{"compound": "MoSi2-type OsAl2", "system": "biaxially strained by -0.8% in the (001) plane", "method": "GGA-PBEsol", "calculated E_gap [eV]": 0.3}
{"compound": "hexagonal LaBr3", "system": "biaxially strained by -1.2% in the (0001) plane", "method": "HSE", "calculated E_gap [eV]": 4.6, "lab value": "unstrained LaBr3 (P63/m): optical gap = 5.4 eV (10 K, synchrotron luminescence excitation spectra)"}
{"compound": "BaF2", "space_group": "Pnma", "system": "on the lattice of PbF2", "method": "HSE06@PBE", "calculated E_gap [eV]": 9.4, "lab value": "unstrained BaF2 (Fm-3m): band gap = 10.5 eV"}
{"compound": "ordered GaP0.2As0.8", "space_group": "R3m, rhombohedral", "system": "biaxially strained by +1% in the (0001) plane", "method": "r2SCAN+D3(BJ)", "calculated E_gap [eV]": 0.7, "lab value": "unstrained GaP0.2As0.8 (alloy, F-43m): band gap = 1.65 eV (300 K, direct, electroreflectance)"}
{"compound": "ferroelectric LiNbO3", "method": "HSE", "calculated E_gap [eV]": 4.9, "lab value": "optical gap = 3.78 eV (ferroelectric, direct, optical absorption)"}
{"compound": "AuH", "space_group": "P63mc", "method": "HSEsol", "calculated E_gap [eV]": 0.0}
{"compound": "Ga6TeS2Se3", "space_group": "P321, trigonal", "system": "biaxially strained by -1.2% in the (0001) plane", "method": "HSE06@PBE", "calculated E_gap [eV]": 1.9}
{"compound": "LaSc2S4I", "space_group": "P4/mmm, tetragonal", "method": "r²SCAN", "calculated E_gap [eV]": 1.0}